Compound, Space group, Case, experiment, Functional, Calculated direct band gap [eV]
orthorhombic Pb5SSe4, Immm, -, -, HSE06, 0.899
alpha-platinum dioxide, P-3m1, "2D form, 2L", -, rev-vdW-DF2, 1.981
orthorhombic InGaAlP3 (010) surface, Imm2, film thickness 7.9 Å, -, r2SCAN, 1.917
scheelite zirconium germanate (001) surface, -, film thickness 8.0 Å, -, HSE06@PBE, 5.596
tetragonal Pb2SSe (100) surface, P4/nmm, film thickness 4.3 Å, "bulk PbS0.5Se0.5 (alloy, Fm-3m): band gap 0.33 eV (300 K)", HSE06@PBE, 2.382
α-cristobalite silica (001) surface, P41212, film thickness 7.0 Å, "bulk SiO2 (P42/mnm): optical gap 8.75 eV (single crystal, 290 K, optical absorption threshold)", HSE06@PBE, 5.499
2H-PbI2, P-3m1, "sheet, 3 layers", bulk PbI2 (P-3m1): band gap 2.55 eV, PBE0@PBE, 3.748
monoclinic CdPbO2 (010) surface, P21/m, film thickness 4.0 Å, -, PBE, 2.485